DFT results

DFT (r2SCAN) gives Tc₃Sb₄As₃ [Im-3m, #229] a calculated band gap of 0.00 eV. evGW0 gives KMgSb [P4/nmm, #129] a calculated band gap of 2.47 eV. DFT (r2SCAN) gives LaNi₅Sb₃ [Pmm2, #25] a calculated band gap of 0.00 eV. hybrid DFT (HSE06) gives RbCdSbTe₃ [Cmc2₁, #36] a calculated band gap of 0.93 eV. hybrid DFT (HSE06) predicts that NaBa₃SiSb [Pmn2₁, #31] has a calculated band gap of 0.57 eV. DFT (r2SCAN) gives B2 PdAl [Pm-3m, #221] a calculated band gap of 0.00 eV. r2SCAN+rVV10 gives Ba₃Mg₂Au₂Te₂ [R-3m, #166] a calculated band gap of 0.00 eV. DD-RSH-CAM with spin-orbit coupling gives Na5Br2Cl3 [R-3m] a calculated band gap of 7.45 eV. DFT (r2SCAN) gives Pd₂As [Cmc2₁, #36] a calculated band gap of 0.00 eV. As measured, Pd2As (Fe2P type (C22), P-62m) has a band gap of 0 eV (a metal, no gap). DFT (r2SCAN) gives Ca₃CdAl₆O₁₂ [R3m, #160] a calculated band gap of 2.59 eV. DFT (r2SCAN) gives YSn3As4 [I4/mmm] a calculated band gap of 0.00 eV. hybrid DFT (HSE06) predicts that SrCdAsH [P4/nmm, #129] has a calculated band gap of 1.75 eV. r2SCAN+rVV10 gives Sn2P2S6 [Pc] a calculated band gap of 2.14 eV. DFT (r2SCAN) gives Th₃AlSi₃H₂ [P-62m, #189] a calculated band gap of 0.00 eV. hybrid DFT (HSE06) gives AgCu₂PSe₄ [Pmn2₁, #31] a calculated band gap of 1.31 eV. GW (G0W0 from r2SCAN) predicts that zinc telluride (ZnTe) has a calculated band gap of 2.55 eV. In experiments on it, the band gap is 2.39 eV (2 K). hybrid DFT (HSE06) predicts that NbSCl₃ [P2/c, #13] has a calculated band gap of 1.97 eV. GW (G0W0 from r2SCAN) predicts that matlockite-type barium bromide fluoride has a calculated band gap of 7.78 eV. Measurements on BaBrF (P4/nmm) find a band gap of 8.3 eV (excitation spectrum threshold). hybrid DFT (HSE06) predicts that K₂MnAsCl [P4/nmm, #129] has a calculated band gap of 1.61 eV. DFT-PBE gives sodium monosulfide (Na₂S) [P-62m, #189] a calculated band gap of 1.91 eV. hybrid DFT (HSE06) predicts that BaCuAs [P6₃/mmc, #194] has a calculated band gap of 0.16 eV. hybrid DFT (HSE06) predicts that SrSb₂O₂S₂ [P-1, #2] has a calculated band gap of 1.81 eV. hybrid DFT (HSE06) gives In₄SnS₄ [Pa-3, #205] a calculated band gap of 2.19 eV. DFT (LDA) gives LuZn [Pm-3m, #221] a calculated band gap of 0.00 eV.